DFT results

At the SevenNet-l3i5+D3(BJ) (machine-learned potential) level, Sr2NF [Fd-3m] shows an average volume per atom of 19 Å3/atom.
According to HISS, ordered Y2Co2In0.5Ga0.5 [C2] (FM) (remark: doubtful) has an average volume per atom of 21 Å3/atom.
At the DFT (PBEsol) level, Mg4CdZnS6 [P2/m] (pressure: 4 GPa) shows an average volume per atom of 17 Å3/atom.
At the DFT (r2SCAN) level, ScTlTe2O8 [P-3m1] shows an average volume per atom of 18 Å3/atom.
According to optB86b-vdW, Co3Si [Pm-3m] (spins alternating (111) planes) has an average volume per atom of 10 Å3/atom.
According to rev-vdW-DF2, As2SSe2 [C2/m] has an average volume per atom of 23 Å3/atom.
According to DFT (PBEsol), ordered Pt2CuSe1.5S1.5 [P3m1] has an average volume per atom of 17 Å3/atom.
According to LAK, SrPbMgH6 [P3m1] has an average volume per atom of 13 Å3/atom.
According to HISS, LuAlSi2 [P-3m1] has an average volume per atom of 19 Å3/atom.
At the DFT (LDA) level, Na3VTe4 [R3m] (pressure: 1.5 GPa) shows an average volume per atom of 26 Å3/atom.
At the EAM (force field) level, CoNiCuAl2 [P3m1] shows an average volume per atom of 15 Å3/atom.
At the PET-OMat-S (machine-learned potential) level, C3Si7 [Cm] (biaxial ε∥ = +2.4%, (001) plane) shows an average volume per atom of 14 Å3/atom.
At the LDA+U level, ScFeO3 [P4mm] shows an average volume per atom of 12 Å3/atom.
At the hybrid DFT (HSE06) level, CsTaF6 [R-3m] shows an average volume per atom of 21 Å3/atom.
According to DFT (PBEsol), Hf2AlSi2 [Immm] has an average volume per atom of 16 Å3/atom.
At the WC level, IrSi [Pm-3m] shows an average volume per atom of 13 Å3/atom. Experimentally, IrSi (Pnma) has a volume of 13.99 Å³/atom (diffraction).
According to DFT (r2SCAN), LuV4Cu3O12 [Im-3] has an average volume per atom of 10 Å3/atom.
According to DFT (r2SCAN), CaSnC2O6 [R-3] (biaxial ε∥ = +3%, (0001) plane) has an average volume per atom of 13 Å3/atom.
At the DFT (PBEsol) level, Cu2HgSiSeS2Te [Cm] (+1% uniaxial strain along [001]) shows an average volume per atom of 22 Å3/atom.
According to DFT (PBEsol), In6Rh2Pt [P-3m1] has an average volume per atom of 21 Å3/atom.
According to DFT (PBEsol), Ag2PbSnO4 [P-6m2] (pressure: 6 GPa) has an average volume per atom of 16 Å3/atom.
At the HSEsol level, IrNi8 [I4/mmm] shows an average volume per atom of 11 Å3/atom.
According to SevenNet-0 (machine-learned potential), Ag2Mo2O7 [P-1] has an average volume per atom of 15 Å3/atom. When Ag2Mo2O7 (P-1) is measured, the volume is 13.36 Å³/atom (diffraction).
According to DFT (PBEsol), MoAl2 [I4/mmm] has an average volume per atom of 15 Å3/atom.